{"compound": "Ga3ScAl2N6", "space_group": "P31m", "method": "PET-OMat-S (machine-learned potential)", "atomic volume [Å3/atom]": 12}
{"compound": "TiV3O8", "space_group": "Cmmm", "method": "DFT (PBEsol)", "magnetic moment [Bohr magnetons per atom]": 0.2}
{"compound": "Ga₃ScO₆", "space_group": "Cm", "method": "DFT (PBE)", "atomic volume [Å3/atom]": 12}
{"compound": "Pb3HfSn2O9", "space_group": "Cmmm", "method": "DFT (PBEsol)", "remark": "doubtful", "CBM effective mass [m_e]": 0.30}
{"compound": "Mg2OsH6", "space_group": "Fm-3m", "system": "+3% biaxial strain in the (111) plane, other dimensions held", "method": "DFT (PBEsol)", "lowest zone-center optical phonon frequency (negative if imaginary) [1/cm]": 120.8, "average high-frequency dielectric constant": 5.152, "mean long-wavelength refractive index": 2.270, "Δn (n_e − n_o)": -0.009}
{"compound": "Fe₂Pt₃Pd₃", "space_group": "P4mm", "system": "at the lattice parameters of Fe₂Pt₃Ni₃", "method": "DFT (PBE)", "magnetic moment [Bohr magnetons per atom]": 1.0}
{"compound": "mohite (dicopper tin trisulfide)", "system": "biaxial ε_∥ = -3%, (001) plane", "method": "DFT (PBE)", "computed bandgap energy [eV]": 0.0}
{"compound": "CsCl-type cesium iodide", "space_group": "Pm-3m", "method": "DFT-LDA", "atomic volume [Å3/atom]": 43, "experimental value": "volume = 47.62 Å³/atom (diffraction)"}
{"compound": "Al₂Ga₂P₃As", "space_group": "Pm", "method": "DFT (PBE)", "atomic volume [Å3/atom]": 22}
{"compound": "CrN", "space_group": "P-6m2", "system": "-2.4% biaxial strain in the (11-20) plane", "method": "DFT (PBE)", "a [angstrom]": 2.642, "cell parameter along the c axis [angstrom]": 2.534, "ρ_calc [g/cc]": 7.028, "mean nearest-neighbor separation [angstrom]": 1.977, "d_min(Cr–first shell) [angstrom]": 1.977, "distance from chromium to the furthest atom in its first coordination sphere [angstrom]": 2.002, "experimental value": "unstrained CrN (Fm-3m): density = 6.18 g/cm³ (X-ray)"}
{"compound": "2H-SiC", "space_group": "P63mc", "method": "PBE0", "computed min. direct gap [eV]": 5.757, "experimental value": "SiC (3C, F-43m): smallest direct gap = 6.0 eV (298 K)"}
{"compound": "WMoO₆", "space_group": "P4/n", "system": "uniaxially strained by -2% along [100]", "method": "DFT (PBE)", "computed bandgap energy [eV]": 0.8}
{"compound": "GST124", "system": "two-dimensional crystal", "method": "HSE06@PBE", "remark": "doubtful", "ionisation energy [eV]": 4.6}
{"compound": "GeHfO₄", "space_group": "P2₁/c", "method": "MACE-MPA-0 (machine-learned potential)", "G_H [GPa]": 98.11, "Young's modulus E in the Hill approximation [GPa]": 250.2, "Poisson's ratio (Voigt–Reuss–Hill average)": 0.275, "speed of sound (longitudinal, polycrystalline) [km/s]": 6.349, "shear sound speed (polycrystalline) [km/s]": 3.538, "Debye temperature from elastic constants [K]": 525.3}
{"compound": "CoZnO₂", "space_group": "Cm", "method": "DFT (PBEsol)", "remark": "doubtful", "electronic density of states near the Fermi level (within about 0.4 eV) [states/eV per atom]": 0.351}
{"compound": "ScB₅N₆", "space_group": "P-62m", "method": "PBE+D3(BJ)", "remark": "doubtful", "reciprocal of the direction-averaged inverse hole effective mass [m_e]": 2.547}
{"compound": "rhenium tetraboride", "space_group": "Immm", "method": "optB88-vdW", "electronic density of states near the Fermi level (within about 0.2 eV) [states/eV per atom]": 0.209}
{"compound": "rock-salt AgF", "space_group": "Fm-3m", "method": "revPBE", "remark": "doubtful", "electronic density of states near the Fermi level (within about 0.2 eV) [states/eV per atom]": 0.164}
{"compound": "PtNiGe₂", "space_group": "Pmc2₁", "system": "biaxial ε_∥ = +3.6%, (001) plane", "method": "DFT (PBEsol)", "atomic volume [Å3/atom]": 15}
{"compound": "kappa-alumina", "system": "biaxial ε_∥ = +2.4%, (010) plane", "method": "PET-OMat-S (machine-learned potential)", "atomic volume [Å3/atom]": 10, "experimental value": "unstrained Al2O3 (Pna21): volume = 8.97 Å³/atom (diffraction)"}
{"compound": "Mg₂TiSnO₆", "space_group": "R3", "method": "MACE-MPA-0 (machine-learned potential)", "G_H [GPa]": 75.29, "Young's modulus E in the Hill approximation [GPa]": 194.1, "second-order elastic constant C11 [GPa]": 286.7, "second-order elastic constant C12 [GPa]": 124.5, "second-order elastic constant C13 [GPa]": 83.01, "second-order elastic constant C33 [GPa]": 239.1}
{"compound": "TiMo₂N₃", "space_group": "P-6m2", "method": "DFT (PBEsol)", "atomic volume [Å3/atom]": 10}
{"compound": "GeSi2O6", "space_group": "C2", "system": "+2.4% uniaxial strain along [001]", "method": "DFT (PBE)", "computed bandgap energy [eV]": 4.7}
{"compound": "HfZrN2", "space_group": "P-6m2", "system": "+1.5% biaxial strain in the (0001) plane", "method": "DFT (PBE)", "a [angstrom]": 3.220, "cell parameter along the c axis [angstrom]": 16.32, "ρ_calc [g/cc]": 10.12, "mean nearest-neighbor separation [angstrom]": 2.297, "d_min(Zr–first shell) [angstrom]": 2.304, "distance from zirconium to the furthest atom in its first coordination sphere [angstrom]": 2.321}